Calculations on HgIn2Te4 in I-42m with GGA-PBEsol yield an electronic permittivity of 12.6. Measurements on HgIn2Te4 (I-42m) find an electronic permittivity of 8.57 (defect stannite, single crystal, in the basal plane, 300 K, infrared reflectivity).
With revPBE, we obtain for cristobalite-type BPO4 in I-4 an electronic permittivity of 2.57. In experiments on it, the electronic permittivity is 2.7 (tetragonal I-4, single crystal, in the basal plane, 300 K, FTIR reflectivity).
Calculations on hambergite (Be2(BO3)(OH)) with HSE06+D3 yield an electronic permittivity of 2.51.
With revPBE+D3, we obtain for monoclinic Li3BO3 in P21/c, monoclinic an electronic permittivity of 2.65.
Calculations on Ca2MgSi2O7 in P-421m with DFT-LDA yield an electronic permittivity of 2.97.
With r²SCAN+rVV10 with independent particles and HSE06's gap, we obtain for rock-salt KCl (after r2SCAN+rVV10 structural relaxation) an electronic permittivity of 2.39. Measurements on it find an electronic permittivity of 2.13 (rock-salt, square of optical refractive index).
Calculations on wurtzite CdS with r²SCAN+D3 yield an electronic permittivity of 5.39. In experiments on it, the electronic permittivity is 5.2.
Calculations on hexagonal perovskite Ba5Nb4O15 with r²SCANh yield an electronic permittivity of 4.42.
Calculations on dysprosium gallium garnet (Dy3Ga5O12) with r2SCAN meta-GGA yield an electronic permittivity of 3.85.
With r²SCANh, we obtain for orthorhombic CaNb2O6 in Pbcn, orthorhombic an electronic permittivity of 4.18.
With revPBE, we obtain for CdCr2S4 thiospinel an electronic permittivity of 9.85. Experiment gives it an electronic permittivity of 7 (normal cubic spinel, single crystal, 300 K, far-infrared reflectivity fit).
With GGA-PBE, we obtain for monoclinic BaTi5O11 in P21/c, monoclinic an electronic permittivity of 5.87.
Calculations on rutile (TiO2) (structure relaxed with r2SCAN+D4) with r2SCAN meta-GGA yield an electronic permittivity of 6.99. As measured, it has an electronic permittivity of 6.34 (average over crystal directions).
With DFT-LDA, we obtain for cubic LiH in Fm-3m, cubic an electronic permittivity of 4.98. Measurements on LiH (Fm-3m) find an electronic permittivity of 3.6 (table mostly at 300 K).
With PBE+D3, we obtain for rock-salt BaS in Fm-3m an electronic permittivity of 4.82. In the lab, BaS (Fm-3m) shows an electronic permittivity of 4.64 (rock-salt).
Calculations on aragonite CaCO3 with PBE+D3 yield an electronic permittivity of 2.90. Measurements on CaCO3 (R-3c) find an electronic permittivity of 2.63 (in the basal plane, infrared reflectance).